Simulation summary

Formula  Space group  System  Theory  Result  experiment
cubic perovskite rubidium calcium fluoride  -  -  vdW-DF-cx  ΔHf -3.56 eV/atom  -
γ-copper(I) iodide  F-43m  -  DFT (PBEsol)  high-frequency dielectric constant ε∞ 6.70  electronic permittivity = 4.84
BaHgSe2  Pmc2_1  -  PBE+D3  ΔHf -1.18 eV/atom  -
Cs2ZnGe3Te8  P2_12_12_1  -  r2SCAN meta-GGA  volume per atom 38.2 Å³ per atom  volume = 35.86 Å³/atom (293 K, diffraction)
trigonal lithium hexafluorozirconate  -  -  r²SCAN0  highest vibrational frequency at Γ including longitudinal-transverse optical splitting 650 1/cm  -
VOCl  Pmmn  on the r2SCAN+U+rVV10 structure  r²SCAN0  theoretical min. direct gap 4.47 eV  optical gap = 2.1 eV (roughly, at an unstated temperature, by optical absorption, on thin flakes)
potassium nonahydridorhenate (K2ReH9)  P-62m  -  optB88-vdW  theoretical min. direct gap 5.20 eV  -
lithium hydroxide (LiOH)  P4/nmm  -  r²SCANh  volume per atom 8.8 Å³ per atom  volume = 9.08 Å³/atom (diffraction)
sodium sulfite (Na2SO3)  P-3  -  MS2  a-axis lattice constant 5.444 angstrom; lattice parameter c 6.066 angstrom  a = 5.441, c = 6.133 Å
wurtzite AlN  P63mc  -  HSE06 hybrid DFT  ΔHf -1.51 eV/atom  formation enthalpy = -76.1 kcal/mol (298 K, dissociation pressure)
alpha-CdSO4  Pmn21  -  vdW-DF2  ΔHf -1.35 eV/atom  formation enthalpy = -926.17 kJ/mol (298 K)
LBO (lithium triborate)  -  -  BEEF-vdW  a-axis lattice constant 8.508 angstrom; length of lattice vector b 7.403 angstrom; lattice parameter c 5.259 angstrom  a = 8.46, b = 7.381, c = 5.17 Å (248 K, diffraction, on the paper's own axes)